Computed values

- CaScO2Cl in C2/m: DFT (r2SCAN) electronic dielectric permittivity εel (r2SCAN meta-GGA) 3.30
- InAlF4 in C2/c, No. 15: DFT (r2SCAN) electronic dielectric permittivity εel (r2SCAN meta-GGA) 3.39
- YAP (YAlO3): DFT (r2SCAN) electronic dielectric permittivity εel (r2SCAN meta-GGA) 3.85; vs measured: electronic permittivity 3.7 (orthorhombic distorted perovskite (Pbnm), single crystal, along c, 300 K, spectroscopic ellipsometry)
- PbHfO3 in R3c, No. 161: DFT (r2SCAN) electronic dielectric permittivity εel (r2SCAN meta-GGA) 5.42
- CdGeI in P-3m1, No. 164: DFT (r2SCAN) electronic dielectric permittivity εel (r2SCAN meta-GGA) 8.23
- Ba2ZnP2 in Ibam, No. 72: DFT (r2SCAN) electronic dielectric permittivity εel (r2SCAN meta-GGA) 8.45
- Sr2TiGeO6 in Fm-3m: DFT (r2SCAN) electronic dielectric permittivity εel (r2SCAN meta-GGA) 4.73
- BaGeCl4 in P21: DFT (r2SCAN) electronic dielectric permittivity εel (r2SCAN meta-GGA) 3.55